DFT results

PBEsol predicts that the (10-10) surface of CsRbCl2 [P-3m1] (16.0 Å film) has a calculated bandgap energy of 4.52 eV. HSE06@PBE predicts that a two-dimensional structure of monoclinic SiP [C2/m] (3 layers) has a calculated bandgap energy of 1.76 eV. When bulk SiP (Cmc21) is measured, the band gap is 1.71 eV. HSE06 predicts that trigonal SrAlSnH (11-20) [P3m1] (4.5 Å film) has a calculated bandgap energy of 0.75 eV. PBE predicts that cubic In (110) [Fm-3m] (11.8 Å film) has a calculated bandgap energy of 0.00 eV. In experiments on bulk In (I4/mmm), the band gap is 0 eV (a metal, no gap). PBE predicts that hexagonal HfSi (10-10) [P63/mmc] (13.0 Å film) has a calculated bandgap energy of 0.00 eV. r²SCAN predicts that orthorhombic Si2N2O (110) [Cmc21] (4.7 Å film) has a calculated bandgap energy of 3.96 eV. rVV10 predicts that orthorhombic SnSe [Pnma] (remark: doubtful: the k-points may have missed a band edge, or a crossing of bands) has a calculated bandgap energy of 0.76 eV. Measurements on it find a band gap of 0.88 eV (polycrystal, 95% dense, UV-Vis-NIR reflectance). HSEsol gives rhombohedral ordered Sc0.75Al0.25N [R-3m] a calculated bandgap energy of 1.16 eV. HSE06 predicts that cubic perovskite KMnF3 has a calculated bandgap energy of 3.88 eV. HSE06 predicts that a two-dimensional structure of ZrSSe has a calculated bandgap energy of 1.39 eV. PBE gives tetragonal TaWO4 (110) [I41md] (4.9 Å film) a calculated bandgap energy of 0.00 eV. PBEsol predicts that orthorhombic InS [Pnnm] has a calculated bandgap energy of 0.83 eV. As measured, it has a band gap of 1.9 eV (orthorhombic). HSE06@PBE predicts that rhombohedral PbPTe3 [R-3] has a calculated bandgap energy of 1.35 eV. PBEsol gives the (110) surface of B2 CaCd [Pm-3m] (8.0 Å film) a calculated bandgap energy of 0.00 eV. PBE gives tetragonal Cu2As (001) [P4/nmm] (5.9 Å film) a calculated bandgap energy of 0.00 eV. r²SCAN predicts that trigonal WSSe [P-3m1] has a calculated bandgap energy of 0.83 eV. Measurements on WSSe (P3m1) find an optical gap of 1.89 eV (film, 1 layer, 4 K, reflectance contrast and photoluminescence). r²SCAN gives rhombohedral ordered CdS0.8Se0.2 (11-20) [R3m] (4.2 Å film) a calculated bandgap energy of 2.44 eV. AM05 predicts that the (110) surface of Nb2W3 [C2/m] (8.5 Å film) has a calculated bandgap energy of 0.00 eV. r²SCAN predicts that rhombohedral ordered In0.2Al0.8Sb (11-20) [R3m] (8.9 Å film) has a calculated bandgap energy of 1.03 eV. HSE06 gives a sheet of BiSbTe3 [R3m] (1 layer) a calculated bandgap energy of 1.22 eV. HSE06@PBE predicts that skippenite (Bi2Se2Te) [R-3m] has a calculated bandgap energy of 1.17 eV. Experimentally, Bi2Se2Te (alloy, R-3m) has a band gap of 0.25 eV (ARPES at 10-80 K). PW91 gives trigonal TiCrSb2 (10-10) [P-3m1] (14.0 Å film) a calculated bandgap energy of 0.00 eV. HSE06@PBE gives orthorhombic YAl2N3 (110) [Cmc21] (10.0 Å film) a calculated bandgap energy of 3.08 eV. HSE06 predicts that hexagonal CsVBr3 (11-20) [P63/mmc] (14.9 Å film) (remark: not the ground state) has a calculated bandgap energy of 2.54 eV.